CuP2S6V (No. 5) / rev-vdW-DF2 / density: 3.244 g/cm³ / mean distance to the nearest neighbour: 2.129 Å / lattice constant a: 5.898 Å / lattice constant b: 10.26 Å / lattice constant c: 6.543 Å / β of the conventional cell: 107.5 ° [lab value: a = 5.95, b = 10.313, c = 6.699 Å (single crystal, 293 K, single-crystal X-ray diffraction, on the paper's own axes)]
beta-P2W, +1% equibiaxial strain in (100), other strain components zero / DFT (PBE) / mean distance to the nearest neighbour: 2.292 Å / shortest distance from P to its first shell of neighbours: 2.185 Å / longest distance from P to its first shell of neighbours: 2.185 Å